| crystal | symmetry | case | functional | result | experiment |
|---|---|---|---|---|---|
| Sn₂Zr₂SSe₇ | - | 2D slab, uniaxial strain of +2.4% in the sheet plane, transverse to the shortest primitive vector | WC | workfunction 5.91 eV | - |
| InBAsSb | Pmm2 | at 3 GPa | DFT (PBEsol) | volume 21.5 Å³/atom | - |
| ZrSi | Pnma | on the lattice of TiSi | DFT (PBEsol) | density of states within about 0.2 eV of the Fermi energy 0.219 states/eV per atom | - |
| SnPbSeTe | #123 | -1% (001) biaxial strain | DFT (PBE) | strain energy Es 2.503 meV atom⁻¹; ⟨σ∥⟩ (tension positive) -1.249 GPa | - |
| AlGa₆P₂As₅ | #8 | +1% uniaxial strain parallel to [100] | GFN1-xTB (tight binding) | strain energy Es 0.432 meV atom⁻¹; uniaxial stress σ (positive in tension) 0.619 GPa | - |
| Ti2CN | R-3m | at 10 GPa | DFT (PBEsol) | (V − V0)/V0 -3.230 % | - |
| Ti | #229 | at 20 GPa | DFT (PBE) | volume 14.9 Å³/atom | Ti (Im-3m) at ambient pressure: volume 17.68 Å³/atom (298 K, diffraction) |
| VWN2 | P4/mmm | - | rSCAN | computed band gap 0.00 eV | - |
| ordered Ge₁.₅Si₁.₅N₄ | #146 | -1.2% (0001) biaxial strain | PET-OMAD-S (machine-learned potential) | strain energy Es 4.607 meV atom⁻¹; ⟨σ∥⟩ (tension positive) -5.939 GPa | - |
| Ti₂ZrPb₃O₉ | #99 | +0.75% (001) biaxial strain | DFT (PBE) | volume 14.2 Å³/atom | - |
| Y₂O₃ | #114 | +2.4% (110) biaxial strain | DFT (r2SCAN) | volume 18.4 Å³/atom | unstrained Y2O3 (Ia-3): volume 14.81 Å³/atom (diffraction) |
| TiSi | #65 | +4.5% (001) biaxial strain, out-of-plane dimension fixed | DFT (PBE) | average distance from each atom to its closest neighbor 2.690 Å; shortest Ti–neighbor distance in the first coordination shell 2.690 Å; distance from titanium to the furthest atom in its first coordination sphere 2.916 Å | - |